Simulation summary

Compound & Symmetry & System & Theory & Remark & Result & measured \\
\hline
CTeTiZn & R3m & - & DFT-PBE & without LO-TO splitting & ω_max(Γ) 755 cm-1 & - \\
CoFe2 & Cmmm & - & DFT (LDA) & - & magnetization M 2.17 μ_B/atom & - \\
zinc silicon nitride (ZnSiN2) & R3m & - & PET-OMAD-S (machine-learned potential) & - & c44 74.80 GPa; VRH Poisson's ratio 0.284; polycrystalline longitudinal elastic wave velocity vl 7.934 km/s; transverse elastic wave velocity in the polycrystal 4.355 km/s; Debye temperature ΘD from the average sound velocity 660.8 K & - \\
C2Cr4SiZn & P-6m2 & -1.6% biaxial strain in the (0001) plane & DFT-PBEsol & - & cell length a 2.777 Å; lattice constant c 12.34 Å; mass density 6.554 g/cm³; mean nearest-neighbour (NN) spacing 2.088 Å; shortest center-to-vertex distance in the C coordination polyhedron 1.913 Å; longest C–neighbour distance in the first coordination sphere 1.960 Å & - \\
PbCl2-type thorium(IV) sulfide & - & - & DFT-r2SCAN & - & atomic volume 22.6 Å^3/atom & volume = 22.29 Å³/atom (diffraction) \\
dilithium nickel tetrafluoride (Li2NiF4) & Imma & - & PBE+U & - & highest spin moment of any atom 1.830 Bohr magnetons & - \\
Fe3LaSi2 & P6/mmm & +1.2% biaxial strain in the (0001) plane & rSCAN & - & density of states N(E) averaged over approximately EF ± 0.4 eV 0.685 states/eV per atom; highest spin moment of any atom 2.383 Bohr magnetons; average in-plane stress (tensile positive) 2.139 GPa & - \\
W2Re2SSe7 & P3m1 & - & rev-vdW-DF2 & - & density of states N(E) averaged over approximately EF ± 0.4 eV 0.541 states/eV per atom & - \\
vanadium mononitride (VN) & Fm-3m & - & DFT-PBE & without LO-TO splitting & ω_max(Γ) 361 cm-1 & - \\
HfN2Ta & P-6m2 & - & DFT-PBEsol & - & density of states N(E) averaged over approximately EF ± 0.2 eV 0.322 states/eV per atom; avg. Fermi velocity vF 4.955 10⁵ m/s & - \\
cubic perovskite potassium cadmium trifluoride & - & at 12 GPa & DFT-PBEsol & - & conduction-band effective mass 0.45 mₑ & - \\
ordered InAs0.25Sb0.75 & P-4m2 & at 1 GPa & LAK & doubtful: the gap is so narrow that the bands may be crossed or inverted & calculated band-gap energy 0.14 eV & - \\